DFT results

## rutile WO₂ (space group P4₂/mnm)
r2SCAN results
elastic constant C33: 553.7 GPa
elastic constant C44: 160.7 GPa
Poisson's ratio (Hill average): 0.280

## chalcopyrite AgGaSe2 (space group I-42d)
r2SCAN results
elastic constant C33: 67.57 GPa
elastic constant C44: 15.28 GPa
Poisson's ratio (Hill average): 0.380
longitudinal speed of sound in a polycrystal: 3.760 km/s
transverse speed of sound in a polycrystal: 1.657 km/s
elastic Debye temperature: 190.5 K
experimental value: C33 = 70.7 GPa (inelastic neutron scattering), C44 = 21.2 GPa (inelastic neutron scattering), Debye temperature = 156 K (chalcopyrite)

## Al1 Ga1 Sb2 (space group P3m1)
PBE results
elastic constant C33: 100.4 GPa
elastic constant C44: 22.48 GPa
Poisson's ratio (Hill average): 0.245
Vickers hardness (empirical estimate): 4.236 GPa
longitudinal speed of sound in a polycrystal: 4.231 km/s
transverse speed of sound in a polycrystal: 2.457 km/s
experimental value: Al0.5Ga0.5Sb (alloy, F-43m): Knoop hardness = 335 kgf/mm² (polycrystal)

## Br1 I1 Sn1 (space group P3m1)
LDA results
elastic constant C33: 26.35 GPa
elastic constant C44: 10.67 GPa

## Al1 Ga1 N2 (space group R3m)
PBE results
elastic constant C33: 395.6 GPa
elastic constant C44: 94.74 GPa
Poisson's ratio (Hill average): 0.247
Vickers hardness (empirical estimate): 16.73 GPa
longitudinal speed of sound in a polycrystal: 8.451 km/s
transverse speed of sound in a polycrystal: 4.895 km/s

## Ag1 F2 H1 (space group R3̄m)
PBE results
elastic constant C33: 57.36 GPa
elastic constant C44: 4.03 GPa
Poisson's ratio (Hill average): 0.435
longitudinal speed of sound in a polycrystal: 3.269 km/s
transverse speed of sound in a polycrystal: 1.107 km/s
elastic Debye temperature: 152.1 K

## Au1 O2 Sc1 (space group R3̄m), external pressure of 10 GPa
PBEsol results
elastic constant C33: 469.1 GPa
elastic constant C44: 10.10 GPa
Poisson's ratio (Hill average): 0.407

## Ca4 Cd1 Li2 Zn1 (space group R3̄m)
PBE results
elastic constant C33: 53.85 GPa
elastic constant C44: 13.66 GPa

## matlockite PbFCl (space group P4/nmm)
revPBE+D3(BJ) results
elastic constant C33: 72.82 GPa
elastic constant C44: 18.01 GPa
Poisson's ratio (Hill average): 0.333
longitudinal speed of sound in a polycrystal: 3.370 km/s
transverse speed of sound in a polycrystal: 1.685 km/s
elastic Debye temperature: 204.4 K

## beta-Mg3As2 (space group P-3m1)
LAK results
elastic constant C33: 105.7 GPa
elastic constant C44: 21.55 GPa
Poisson's ratio (Hill average): 0.324
longitudinal speed of sound in a polycrystal: 5.069 km/s
transverse speed of sound in a polycrystal: 2.587 km/s
elastic Debye temperature: 310.9 K

## Cs1 I2 Li1 (space group P3̄m1)
PBEsol results
elastic constant C33: 39.63 GPa
elastic constant C44: 10.56 GPa
Poisson's ratio (Hill average): 0.313
longitudinal speed of sound in a polycrystal: 2.373 km/s
transverse speed of sound in a polycrystal: 1.238 km/s
elastic Debye temperature: 121.4 K

## Ca1 Li5 (space group P6/mmm)
LDA results
elastic constant C33: 27.11 GPa
elastic constant C44: 8.98 GPa

## Ga1 In1 S2 (space group R3m), lattice fixed to that of InGaSe₂
PBEsol+D3(BJ) results
elastic constant C33: 9.22 GPa
elastic constant C44: 8.42 GPa

## Ge4 Si1 (space group R3̄m)
r2SCAN results
elastic constant C33: 171.5 GPa
elastic constant C44: 53.01 GPa
Poisson's ratio (Hill average): 0.195
Vickers hardness (empirical estimate): 8.880 GPa
longitudinal speed of sound in a polycrystal: 5.704 km/s
transverse speed of sound in a polycrystal: 3.513 km/s

## S1 Se2 Zn3 (space group I4̄m2)
revPBE+D3(BJ) results
elastic constant C33: 84.51 GPa
elastic constant C44: 35.47 GPa
Poisson's ratio (Hill average): 0.327
longitudinal speed of sound in a polycrystal: 4.541 km/s
transverse speed of sound in a polycrystal: 2.305 km/s
elastic Debye temperature: 274.7 K

## ThNi4Al8 (space group I4/mmm)
r2SCAN results
elastic constant C33: 261.8 GPa
elastic constant C44: 78.01 GPa
Poisson's ratio (Hill average): 0.228
longitudinal speed of sound in a polycrystal: 6.576 km/s
transverse speed of sound in a polycrystal: 3.905 km/s
elastic Debye temperature: 526.8 K